HSE12s run on Zr5Ru4Ni in P4/mmm, (110) surface, 4.5 Å film finished: calculated energy band gap = 0.00 eV
HSE06 run on magnesium boron nitride(110) surface in P4/mmm, No. 123, t_film = 10.9 Å finished: calculated energy band gap = 1.52 eV
HSE06 run on TaNb4Si3 in I4/mcm, No. 140 finished: calculated energy band gap = 0.00 eV
HSE12+SOC run on Cd2HgSe2Te in Imm2, No. 44 finished: calculated energy band gap = 0.77 eV
DD-r2SCANH run on Te2SeSO8 in Cm finished: calculated energy band gap = 5.04 eV
HSE06 run on LaAgF4 in P4/mmm, No. 123 finished: calculated energy band gap = 4.90 eV
GGA-PBEsol run on AuSn(110) surface in P4/mmm, No. 123, t_film = 19.5 Å finished: calculated energy band gap = 0.00 eV [measured: bulk AuSn (B8_1, P63/mmc): band gap = 0 eV (a metal, no gap)]
HSE06 run on Ti2RhC(11-20) surface in R-3m, No. 166, t_film = 4.4 Å finished: calculated energy band gap = 0.00 eV
LDA run on CaCo2P2, (100) film, about 8 Å thick (on the ordered crystal's own axes) finished: calculated energy band gap = 0.00 eV
PBEsol+SOC run on IrRh4, (110) surface slab, roughly 8 Å in thickness, a {210} face of the cubic parent, outermost rhodium substituted with platinum finished: calculated energy band gap = 0.00 eV
HSE06 run on Mo3N2(10-11) surface in R-3m, No. 166, t_film = 9.8 Å finished: calculated energy band gap = 0.00 eV
vdW-DF3-opt1 run on CaRhSb2 in P4/nmm, (100) surface, 6.5 Å film finished: calculated energy band gap = 0.00 eV
HLE16 run on Ge4SSe3 in Cmc21 finished: calculated energy band gap = 1.35 eV [measured: GeS0.25Se0.75 (alloy, Pnma): band gap = 1.27 eV (nanostructure, diffuse reflectance)]
HSE06+D3 run on ScSb3Se4Te2 in Pm, No. 6, 2D slab, 2L finished: calculated energy band gap = 0.44 eV
HSE06 run on Mg4La2PtAg(110) surface in Amm2, No. 38, t_film = 9.7 Å finished: calculated energy band gap = 0.00 eV
HSE06 run on manganese aluminum(110) surface in Pm-3m, No. 221, t_film = 6.2 Å finished: calculated energy band gap = 0.00 eV